Compound	Space group	System	Theory	Remark	Result	measured
Pt7Sn	Fm-3m	-	HSE	-	density of states within about 0.2 eV of the Fermi level 0.783 states/eV per atom	-
FeMn	Pm-3m	-	LDA	doubtful: the result may owe much to the strain of another method's geometry	net magnetic moment 1.58 μB per atom	-
ordered MoS0.5Se1.25Te0.25	P3m1	-	GFN1-xTB (tight binding)	doubtful: it relaxed to a cell whose proportions differ from the given one's by over 8%	hole mass (harmonic mean over directions) 1.017 m_e; shear modulus (Hill average) 25.07 GPa; Young's modulus (Hill average) 64.31 GPa; elastic constant C11 134.1 GPa; elastic constant C12 23.95 GPa	-
tetragonal ZrO2	-	-	GGA-PBEsol	-	volume 11.1 Å³ per atom	volume = 11.13 Å³/atom (diffraction)
triclinic CaGe2O5	-	-0.75% equibiaxial strain in (001)	r²SCAN	-	volume 11.3 Å³ per atom	unstrained CaGe2O5 (P-1): volume = 11.35 Å³/atom (diffraction)
Cu3CoPtNi	P4mm	-	SevenNet-l3i5 (machine-learned potential)	-	lowest optical phonon at the zone centre (negative if imaginary) 76.85 cm⁻¹	-
RuIrO4	Cmmm	+2% uniaxial strain along [010]	r²SCAN	-	volume 10.7 Å³ per atom	-
MoCr3Al2C2	P3m1	-	HSE	-	volume 11.3 Å³ per atom	-
Ag2CuPS4	I-42m	-	HSE	-	calculated smallest direct gap 2.069 eV; median energy of the optical transitions 5.492 eV	-
Fe3Ga	Immm	-	PBEsol+DMFT	-	largest lasting moment of a d shell in the paramagnet 1.654 μB; largest instantaneous moment of a d shell 2.270 μB	-
Ba4NiAgO8	Cmmm	-	GGA-PBEsol	-	volume 14.9 Å³ per atom	-
KCdInCl6	P312	-	PET-MAD-S 1.6+D3(BJ) (machine-learned potential)	-	volume 28.5 Å³ per atom	-
VNi	I41/amd	-	HSE	-	calculated band gap 0.00 eV	-
TiSi3C4	Amm2	-	LDA	-	calculated band gap 1.38 eV	-
NbPt2Al5	I4/mmm	-	r²SCAN	-	volume 15.3 Å³ per atom	-
BaFeIrO6	P312	under 1.5 GPa	GGA-PBEsol	-	volume 13.7 Å³ per atom	-
Ca2PdGa3Al4	P-4m2	-	GGA-PBEsol	-	volume 19.1 Å³ per atom	-
YSc2Pd3	P4/mmm	at 2.5 GPa	r²SCAN	-	change in volume -2.096 %	-
Cu2ZnGeTe4	I-4	+1% uniaxial strain along [001]	PBEsol+D3(BJ)+U	-	energy relative to the unstrained cell 0.333 meV/atom; uniaxial stress, positive in tension 0.435 GPa	-
Ir8Co	I4/mmm	-	PBEsol+SOC	-	density of states within about 0.2 eV of the Fermi level 1.032 states/eV per atom	-
GaBNAs	Cmm2	-	rVV10	-	formation energy -0.01 eV per atom	-
YPb2	I41/amd	-	HSE	-	volume 31.2 Å³ per atom	YPb2 (Cmcm): volume = 27.77 Å³/atom (diffraction)
C26H18Se2	P-1	under 2 GPa	r²SCAN+D3(BJ)	-	lattice constant a 9.636 Å; lattice constant b 9.990 Å; lattice constant c 10.37 Å; density 1.910 g/cm³; mean distance to the nearest neighbour 1.170 Å; shortest distance from Se to its first shell of neighbours 1.906 Å	C26H18Se2 (P-1): a = 10.598, b = 11.575, c = 9.947 Å (single crystal, 292.2 K, single-crystal X-ray diffraction, on the paper's own axes)
LaNiBi2	P4/nmm	-	PBEsol+DMFT	-	largest lasting moment of a d shell in the paramagnet 0.097 μB; largest instantaneous moment of a d shell 0.964 μB; mass enhancement of the quasiparticles 1.236	-
C8H10ClNO	P-1	-	rVV10	doubtful	hole mass (harmonic mean over directions) 2.408 m_e	-
ordered Mg0.25Cd0.75Te	Pmm2	-	r²SCAN	-	volume 34.9 Å³ per atom	-
MnCu5Al	P4/mmm	-	HSE	not the ground state	net magnetic moment 0.00 μB per atom	-
Au	Fm-3m	+2.4% [110] uniaxial strain, lateral dimensions fixed	LDA	doubtful: the k-mesh, or the interpolation on it, may be too coarse	energy relative to the unstrained cell 5.182 meV/atom; uniaxial stress, positive in tension 4.360 GPa	-
Cd5SnS5Se	Cm	-	LDA	-	calculated smallest direct gap 1.532 eV	-
La12PdAuIn4	P-62m	-	r²SCAN	-	volume 32.1 Å³ per atom	-
RuCo3Si8	Cmmm	-	r²SCAN	-	lattice constant a 7.573 Å; lattice constant b 10.98 Å; lattice constant c 3.778 Å; density 5.312 g/cm³; mean distance to the nearest neighbour 2.306 Å; shortest distance from Ru to its first shell of neighbours 2.412 Å	-
TaS2	Fmm2	relaxed from the Fmm2 structure	LDA+SOC	-	volume 18.5 Å³ per atom	TaS2 (P63/mmc): volume = 19.18 Å³/atom (diffraction)